Computed values

Crystal & Symmetry & Case & Theory & Remark & Result & lab value \\
\hline
C$_{14}$H$_{14}$N$_4$O$_6$ & P$\bar{1}$ & at a pressure of 0.5 GPa & HSE06+D3 & - & theoretical energy gap 3.57 eV & - \\
V$_2$ZrPd$_4$Ge$_2$Si$_2$ & Immm & - & DFT (PBEsol) & - & mean atomic volume 15.0 Å³/atom & - \\
La$_2$Fe$_2$O$_3$S$_2$ & I4/mmm & alternating spin-up and spin-down (101) planes & DFT (PBEsol) & - & mean atomic volume 15.2 Å³/atom & - \\
Cd$_7$HgSeTe$_7$ & Pmm2 & - & r2SCAN meta-GGA & - & directionally averaged hole effective mass (harmonic mean) 0.167 m₀ & - \\
neodymium vanadium oxide (NdVO$_3$) & Pm$\bar{3}$m & - & DFT (PBEsol) & - & mass density 7.334 g cm⁻³; average distance from each atom to its closest neighbor 2.060 Å; lattice constant a 3.804 Å; average Nd-site bond length (12 nearest neighbors) 2.690 Å & a = 3.89 Å (diffraction); NdVO3 (perovskite, Pnma): density 6.868 g/cm³ (from unit-cell volume) \\
Heusler Co$_2$MnGa & Fm$\bar{3}$m & - & r2SCAN+SOC & - & total magnetic moment per atom 1.09 μB per atom & saturation moment per atom 1.012 μB (L21 full Heusler (Cu2MnAl type), magnetometry) \\
SbCl$_5$ (antimony pentachloride) & P6$_3$/mmc & at a pressure of 1.5 GPa & PBEsol+D3(BJ) & doubtful & directionally averaged hole effective mass (harmonic mean) 3.500 m₀ & - \\
Ge$_7$Si & P$\bar{4}$m2 & uniaxially strained by +2% along [100] & Tersoff (force field) & - & softest optical mode frequency at q = 0 (negative if unstable) 98.71 cm-1 & - \\
zinc chromium aluminum oxide (Zn$_2$CrAl$_3$O$_8$) & R$\bar{3}$m & - & revTPSS & - & total magnetic moment per atom 0.21 μB per atom & - \\
U-Ni-Sn compound UNi$_2$Sn & Fm$\bar{3}$m & - & N12 & - & C44 35.88 GPa; Poisson's ratio (Voigt–Reuss–Hill average) 0.356; polycrystalline longitudinal sound velocity 4.200 km/s; transverse wave speed c$_T$ in a polycrystalline solid 1.986 km/s; Debye temperature Θ$_D$ from the average sound velocity 261.5 K & - \\
lutetium bismuth selenide (Lu$_5$BiSe$_4$) & Immm & - & r2SCAN meta-GGA & - & E$_{form}$ -1.57 eV per atom & - \\
C$_{22}$H$_{14}$ (pentacene) & P$\bar{1}$ & at a pressure of 1 GPa & r2SCAN+D3(BJ) & doubtful: the cell isn't fully relaxed & theoretical energy gap 0.46 eV & C22H14 (P-1) at ambient pressure: optical gap 1.78 eV (10 K, reflectance and transmission) \\